First-principles data

crystal  space group  experiment  functional  result
D019 Ni3Sn  -  volume 12.89 Å³/atom (diffraction)  PBEsol  mean atomic volume 12.4 Å³ per atom
MgZr2Au3  No. 123  -  PBEsol  phonon-induced electrical resistivity parallel to the basal plane at 300 K 16.70 micro-ohm cm; phonon-limited electrical resistivity ρ_c at 300 K 31.33 micro-ohm cm; λ_ep 0.649; 300 K electron mean free path 5.171 nm